tantalum arsenide [P-62m]; hybrid DFT (HSE06) (remark: without LO-TO splitting); top zone-centre optical mode: 288 1/cm [experiment: TaAs (non-centrosymmetric body-centred tetragonal, I41md): highest zone-centre phonon = 260.9 cm⁻¹ (single crystal, 300 K, polarized Raman scattering)]
Ru3Pt [Pm-3m], on the lattice of Fe3Pt; DFT (r2SCAN) (remark: without LO-TO splitting); top zone-centre optical mode: 225 1/cm
Ga4B2As5Sb [P3m1]; DFT (r2SCAN) (remark: without LO-TO splitting); top zone-centre optical mode: 598 1/cm
ordered HgS0.25Se0.75 [P-4m2]; DFT (PBEsol) (remark: without LO-TO splitting); top zone-centre optical mode: 230 1/cm
AuNb2C [P6_3/mmc]; PET-OMat-S (machine-learned potential) (remark: without LO-TO splitting); top zone-centre optical mode: 640 1/cm
GaCuMn [P6_3/mmc], +1.6% biaxial strain in the (11-20) plane; DFT (PBEsol) (remark: without LO-TO splitting); top zone-centre optical mode: 268 1/cm
TaTi4CN4 [P3m1]; SevenNet-0 (machine-learned potential) (remark: without LO-TO splitting); top zone-centre optical mode: 593 1/cm
ZrNiAuAl [P-6m2]; DFT (PBEsol) (remark: without LO-TO splitting); top zone-centre optical mode: 327 1/cm
gamma′-trinickel aluminide, +0.8% biaxial strain in the (001) plane; MACE-MPA-0 (machine-learned potential) (remark: without LO-TO splitting); top zone-centre optical mode: 303 1/cm
MnRb2Br4 [I4/mmm]; DFT (PBEsol) (remark: not the ground state; without LO-TO splitting); top zone-centre optical mode: 158 1/cm
SO2 [P21], at 3 GPa; HSE06+D3 (remark: without LO-TO splitting); top zone-centre optical mode: 1340 1/cm [experiment: SO2 (Aea2) at ambient pressure: highest zone-centre phonon = 1322 cm⁻¹ (infrared absorption)]
PbIn [P4/mmm], on the lattice of InSn; HISS (remark: without LO-TO splitting); top zone-centre optical mode: 83 1/cm
Hg5CdS2Te4 [P3m1]; DFT (r2SCAN) (remark: without LO-TO splitting); top zone-centre optical mode: 258 1/cm
Cd7Se5Te2 [R3m]; DFT (r2SCAN) (remark: without LO-TO splitting); top zone-centre optical mode: 197 1/cm
Ni5Hf [Cmmm], on the lattice of HfPd5; hybrid DFT (HSE06) (remark: doubtful; without LO-TO splitting); top zone-centre optical mode: 238 1/cm
Ca4Po3Te [Pm-3m], +2.4% biaxial strain in the (001) plane; DFT (PBEsol) (remark: without LO-TO splitting); top zone-centre optical mode: 170 1/cm
PtRu3La2 [R-3m]; SevenNet-0 (machine-learned potential) (remark: without LO-TO splitting); top zone-centre optical mode: 209 1/cm
SnHfO4 [Cmmm]; DFT (r2SCAN) (remark: without LO-TO splitting); top zone-centre optical mode: 778 1/cm
Ta2NbRu [Fm-3m]; DFT (PBEsol) (remark: without LO-TO splitting); top zone-centre optical mode: 235 1/cm
distrontium cuprate [Immm]; DFT (r2SCAN) (remark: without LO-TO splitting); top zone-centre optical mode: 528 1/cm
Ge3Sn2Se4Te [R3m]; PET-OMAD-S (machine-learned potential) (remark: without LO-TO splitting); top zone-centre optical mode: 184 1/cm
GaZn2CuTe4 [I-42m], +1.6% biaxial strain in the (100) plane; Hartree-Fock (remark: without LO-TO splitting); top zone-centre optical mode: 203 1/cm
Cu2ScCaSi2 [P-3m1]; DFT (PBEsol) (remark: without LO-TO splitting); top zone-centre optical mode: 342 1/cm
NbPd4 [I4/m]; hybrid DFT (HSE06) (remark: without LO-TO splitting); top zone-centre optical mode: 204 1/cm
NbCsNa2O4 [I-42m]; DFT (PBEsol) (remark: without LO-TO splitting); top zone-centre optical mode: 799 1/cm
HgZn2CdSeTe3 [Cm], +1% biaxial strain in the (001) plane; DFT (PBEsol) (remark: without LO-TO splitting); top zone-centre optical mode: 182 1/cm
Sr3PbSe4 [P4/mmm]; SevenNet-0 (machine-learned potential) (remark: without LO-TO splitting); top zone-centre optical mode: 140 1/cm
In4YSr [I-4m2]; hybrid DFT (HSE06) (remark: without LO-TO splitting); top zone-centre optical mode: 201 1/cm
In2Au2Ca [I4/mmm]; DFT (PBEsol) (remark: without LO-TO splitting); top zone-centre optical mode: 158 1/cm
BaSi2 [P4332], +0.5% uniaxial strain along [001]; vdW-DF3-opt2 (remark: without LO-TO splitting); top zone-centre optical mode: 355 1/cm [experiment: BaSi2 (orthorhombic, Pnma): highest zone-centre phonon = 486 cm⁻¹ (film, Raman microscopy)]
Zr3LuN4 [Cmmm]; DFT (PBEsol) (remark: without LO-TO splitting); top zone-centre optical mode: 550 1/cm
HgZn2PbSe2Te2 [Cm]; DFT (PBEsol) (remark: without LO-TO splitting); top zone-centre optical mode: 210 1/cm